Calculations on wurtz-stannite Li2CdSnS4 (ε_biax = +3.6% in the (001) plane, all other strains zero) with PET-MAD-S 1.6 (machine-learned potential) yield a ΔE vs. the undeformed cell of 16.39 meV per atom and a mean biaxial stress (tension positive) of 2.933 GPa. With DFT-PBEsol, we obtain for W3Ag (Cmmm) a D(E) averaged from about 0.2 eV below to about 0.2 eV above EF of 0.608 states/eV per atom, a mean magnitude of the group velocity on the Fermi surface of 5.416 10⁵ m/s, a free-carrier plasma energy averaged over all directions of 6.112 eV and a ρ × λ (directional average) of 8.744 10⁻¹⁶ Ω m². Calculations on Eu2InAl3 (R-3m) with DFT (LDA) (remark: doubtful) yield a D(E) averaged from about 0.2 eV below to about 0.2 eV above EF of 1.069 states/eV per atom and a spin polarization near the Fermi level of 54.95 %. Calculations on ScIn2GaO6 (R3) (-2% uniaxial strain along [1-100]) with DFT-PBE yield a me* of 0.29 m₀. Calculations on HfN (P63/mmc) with PET-OMAD-S (machine-learned potential) yield a volume of 11 Å³/atom. Experiment gives HfN (Fm-3m) a volume of 11.53 Å³/atom (diffraction). Calculations on B2 CaPd with DFT-PBEsol yield a volume of 21 Å³/atom. With SevenNet-0 (machine-learned potential), we obtain for ordered CoGe0.5Si0.5 (P21) a volume of 12 Å³/atom. Calculations on LiNO3 (R-3c) (+2.25% uniaxial strain along [11-20], other dimensions held) with HSE06@PBE yield a computed energy band gap of 5.2 eV.